First-principles data

orthorhombic EuMnO3 was studied in HSE06+D3, where its lattice constant a equals 5.824 Å, its lattice constant b equals 7.372 Å and its lattice constant c equals 5.318 Å. Experimentally, it has a = 5.866, b = 7.448, c = 5.34 Å (diffraction, on the paper's own axes).

Within BLYP, hcp Re is found to have an isotropic shear modulus of 149 GPa, an isotropic Young's modulus of 387 GPa, an isotropic Poisson's ratio of 0.300, an elastic constant C11 of 535 GPa, an elastic constant C12 of 234 GPa and an elastic constant C13 of 198 GPa. Experimentally, it has a shear modulus of 178 GPa, a Young's modulus of 463 GPa (hcp), a Poisson's ratio of 0.26 (hcp), a C11 of 612.5 GPa (single crystal, 300 K), a C12 of 270 GPa (single crystal, 298 K, adiabatic) and a C13 of 206 GPa (single crystal, 300 K).

Within hybrid DFT (HSE06), TiBr2 (P-3m1) is found to have a volume of 31.1 Å³/atom.

Within SCAN, alpha-Ti3AlC2 (remark: without LO-TO splitting) is found to have a top optical phonon of 677 cm-1. As measured, it has a highest zone-centre phonon of 658 cm⁻¹ (Raman scattering).

BaGa2Ge2O8 (P21/c, monoclinic) (geometry optimized at the r²SCAN-D4 level) was studied in DFT (r2SCAN) (remark: of the electrons alone, at long wavelengths), where its refractive index equals 1.70 and its birefringence equals 0.0226.

Within BLYP, cubic La2O3 is found to have a lattice constant a of 11.540 Å. Experiment gives it a = 11.38 Å (bixbyite type).

Within PBE+D3, B1 NaI is found to have an energy of formation of -1.31 eV/atom. In the lab, it shows a formation enthalpy of -287.8 kJ/mol (298 K).

Within r²SCAN0, PbVO3Cl (Pnma, orthorhombic) (structure relaxed with r2SCAN+rVV10) is found to have a calculated band gap of 4.11 eV. As measured, it has a band gap of 2.25 eV (powder, diffuse reflectance).